Y16In15AlO48 [P-1] / hybrid DFT (HSE06) / density 6.44 g/cc / decomposition energy (negative if stable) 63 meV/atom
trigonal Mg₆PdHf₅Br₃₆ [P321], substitutional Li on the Mg site (Li_Mg) / the study of a defect (r2SCAN+rVV10, against HSE06's band edges, with one trapped carrier's self-interaction removed) / defect formation energy at mid-gap under the most favorable growth conditions 0.86 eV
orthorhombic LaGdO₃ [Pnma], site: Gd / an estimate of Ce³⁺'s light (r2SCAN+U ΔSCF and a learned potential's force constants, scaled to measurement) / estimated photon energy of 5d → 4f emission from trivalent cerium 2.24 eV
triclinic La₃Bi₅O₁₂ [P-1] / r2SCANh / volume per atom 17.8 A^3/atom
orthorhombic YbPdInGa [Pnma] / DFT (r2SCAN) / magnetic moment 0.00 Bohr magnetons per atom
rhombohedral PtTe₂ [R-3m] / r2SCAN+rVV10 / G 19 GPa / tensile modulus 49 GPa
orthorhombic IrPd₄In₅ [Cmmm] / DFT (r2SCAN) / volume per atom 17.3 A^3/atom
monoclinic Mg₄NiO₅ [P2/m] / r2SCAN+U / density 4.12 g/cc / decomposition energy (negative if stable) 105 meV/atom
rhombohedral ScTaMnCo₃(01-15) surface [R3m] / DFT (r2SCAN) / surface energy per unit area 2.27 J/m2
cubic Fe₆Sn₂₃(111) surface [Fm-3m] / DFT (r2SCAN) / H₂O adsorption energy ΔE_ads in the molecular state from r2SCAN -0.15 eV
rutile-type CrO₂ / DFT (r2SCAN) / volume per atom 9.4 A^3/atom [expt.: volume = 9.50 Å³/atom (diffraction)]
monoclinic Cd₁₄SnSe₁₆ [Cm] / hybrid DFT (HSE06) / computed band gap 1.24 eV
Ge2Sb2Te3 [R-3m] / a learned potential, on a structure that the potential relaxed and DFT didn't / volume of the MLFF-optimized structure without DFT optimization 27.40 A^3/atom / MLIP formation energy (MLIP-relaxed structure, no DFT relaxation) -0.026 eV per atom / machine-learned force field energy above the hull of competing phases (MLFF-optimised geometry, not optimised by DFT) 65 meV/atom
monoclinic Hf₂V₂Si₃(111) surface [P2₁/c] / DFT (r2SCAN) / surface energy per unit area 2.45 J/m2
tetragonal Mn₁₅FeV₄N₂₀ [P4/m], compare: mixture / PBEsol against the same mixture relaxed again / energy above the competing phase assemblage at the GGA-PBEsol level 70 meV/atom
rhombohedral CaBiAlTiO₆(02-21) surface [R3] / DFT (r2SCAN) / surface energy per unit area 1.15 J/m2